Calculated properties

Crystal & Symmetry & System & Theory & Remark & Theoretical least direct gap [eV] & observed \\
\hline
CsTbCdSe3 & Cmcm & - & BLYP & 4f levels left out & 1.93 & band gap = 2.6 eV (single crystal, (001) face) \\
zircon-type DyO₄V & - & on the r2SCAN structure & r²SCAN0 & 4f levels left out & 5.54 & band gap = 3.65 eV (powder, diffuse reflectance) \\